Compound & Symmetry & System & expt. & Theory & Remark & Result \\
\hline
orthorhombic Zr$_3$RhN & Cmcm, No. 63 & (110) face, film 9.4 angstroms in thickness & - & DFT-PBEsol & - & electronic DOS in a window of about ±0.2 eV centered on the Fermi energy 0.848 states/eV per atom \\
tetragonal Ca$_5$Zn$_4$Ga & P4/mmm, No. 123 & (101) face, film 7.1 angstroms in thickness & - & vdW-DF & - & electronic DOS in a window of about ±0.2 eV centered on the Fermi energy 0.782 states/eV per atom \\
tetragonal ordered Zr$_{0.8}$Ti$_{0.2}$C & I4/mmm, No. 139 & - & - & DFT-PBEsol & - & electronic DOS in a window of about ±0.2 eV centered on the Fermi energy 0.148 states/eV per atom \\
cubic ScZrNi$_2$ & Fm$\bar{3}$m, No. 225 & - & - & DFT-HSE06 & - & electronic DOS in a window of about ±0.2 eV centered on the Fermi energy 0.567 states/eV per atom; Fermi-surface average of v$_F$ 5.905 10⁵ m/s \\
Zr$_3$Fe$_2$Rh & - & (110)-cut slab, approximately 9 Å thick, {110} in cubic notation & - & HSE12 & - & electronic DOS in a window of about ±0.2 eV centered on the Fermi energy 0.319 states/eV per atom; electron spin polarization in an energy window around E$_F$ 3.04 %; maximum spin magnetic moment on a single atom 2.568 μB \\
tetragonal InAl$_8$ & I4/mmm, No. 139 & (100) face, film 17.6 angstroms in thickness & - & MS1 & - & electronic DOS in a window of about ±0.2 eV centered on the Fermi energy 0.406 states/eV per atom \\
Sc4PdGa3 & P4/mmm & (110) surface, 7.0 Å film & - & DFT-PBEsol & - & electronic DOS in a window of about ±0.2 eV centered on the Fermi energy 1.112 states/eV per atom \\
L12 FePd$_3$ & - & - & ordered moment = 3 μB (for Fe, a preliminary value, reduced to 0 K, by neutron diffraction, on an ordered as-cast sample) & AM05 & - & electronic DOS in a window of about ±0.2 eV centered on the Fermi energy 0.774 states/eV per atom; electron spin polarization in an energy window around E$_F$ -46.77 %; maximum spin magnetic moment on a single atom 3.341 μB \\
monoclinic Ti$_2$VN$_3$ & P2$_1$/m, No. 11 & (010) face, film 4.4 angstroms in thickness & - & optB88-vdW & - & electronic DOS in a window of about ±0.2 eV centered on the Fermi energy 0.665 states/eV per atom \\
hexagonal SrAgIn & P$\bar{6}$2m, No. 189 & (10$\bar{1}$0) face, film 6.7 angstroms in thickness & - & DFT-PBEsol & doubtful & electronic DOS in a window of about ±0.2 eV centered on the Fermi energy 0.588 states/eV per atom \\
monoclinic Fe$_2$Ir$_5$Ni$_2$ & C2/m, No. 12 & (110) face, film 10.6 angstroms in thickness & - & DFT (LDA) & not the ground state & electronic DOS in a window of about ±0.2 eV centered on the Fermi energy 1.503 states/eV per atom; electron spin polarization in an energy window around E$_F$ -0.16 %; maximum spin magnetic moment on a single atom 2.680 μB \\
tetragonal YRh$_2$Ga$_2$ & P4/nmm, No. 129 & - & - & DFT-HSE06 & - & electronic DOS in a window of about ±0.2 eV centered on the Fermi energy 0.398 states/eV per atom \\
monoclinic Fe$_5$Rh & C2/m, No. 12 & - & - & r²SCAN+rVV10 & - & electronic DOS in a window of about ±0.2 eV centered on the Fermi energy 0.480 states/eV per atom; electron spin polarization in an energy window around E$_F$ -48.03 %; maximum spin magnetic moment on a single atom 2.966 μB \\
tetragonal MgZr$_2$As$_2$ & P4/mbm, No. 127 & (101) face, film 12.8 angstroms in thickness & - & DFT-HSE06 & - & electronic DOS in a window of about ±0.2 eV centered on the Fermi energy 0.299 states/eV per atom \\
tetragonal ZrW$_2$MoN$_2$ & P4mm, No. 99 & - & - & DFT-r2SCAN & - & electronic DOS in a window of about ±0.2 eV centered on the Fermi energy 0.626 states/eV per atom \\
orthorhombic PrAuAl & Pnma, No. 62 & (010) face, film 4.5 angstroms in thickness & - & PBEsol+SOC & - & electronic DOS in a window of about ±0.2 eV centered on the Fermi energy 2.949 states/eV per atom; maximum spin magnetic moment on a single atom 2.198 μB; magnitude of the largest atomic orbital magnetic moment 1.564 μB \\
orthorhombic TaIr$_5$ & Cmmm, No. 65 & (100) face, film 7.7 angstroms in thickness & - & HSE12s & - & electronic DOS in a window of about ±0.2 eV centered on the Fermi energy 0.731 states/eV per atom \\
hexagonal LaPtBi & P6$_3$mc, No. 186 & - & - & DFT-HSE06 & - & electronic DOS in a window of about ±0.2 eV centered on the Fermi energy 0.225 states/eV per atom \\
hexagonal SrPtAs & P$\bar{6}$m2, No. 187 & (11$\bar{2}$0) face, film 6.4 angstroms in thickness & - & r²SCAN+SOC & - & electronic DOS in a window of about ±0.2 eV centered on the Fermi energy 0.913 states/eV per atom \\
Hf$_2$ZrIn$_3$ & - & (010)-cut slab, ~13 Å thick ({110} of the parent tetragonal lattice), outermost In replaced by Ga & - & HSEsol+SOC & - & electronic DOS in a window of about ±0.2 eV centered on the Fermi energy 0.541 states/eV per atom \\
orthorhombic Pb$_2$CdSeTe$_2$ & Imm2, No. 44 & - & - & DFT (LDA) & - & electronic DOS in a window of about ±0.2 eV centered on the Fermi energy 0.146 states/eV per atom \\
tetragonal RhPtNiAl$_3$ & P4mm, No. 99 & (110) face, film 4.1 angstroms in thickness & - & DFT-PBEsol & - & electronic DOS in a window of about ±0.2 eV centered on the Fermi energy 0.683 states/eV per atom \\
monoclinic ordered Rb$_{0.5}$K$_{0.5}$N$_2$ & C2/m, No. 12 & (010) face, film 6.7 angstroms in thickness & - & DFT-PBEsol & - & electronic DOS in a window of about ±0.2 eV centered on the Fermi energy 0.663 states/eV per atom \\
rhombohedral Fe$_3$Pt & R$\bar{3}$m, No. 166 & (0001) face, film 3.4 angstroms in thickness & - & DFT-PBEsol & - & electronic DOS in a window of about ±0.2 eV centered on the Fermi energy 1.058 states/eV per atom; electron spin polarization in an energy window around E$_F$ -62.94 %; maximum spin magnetic moment on a single atom 2.966 μB \\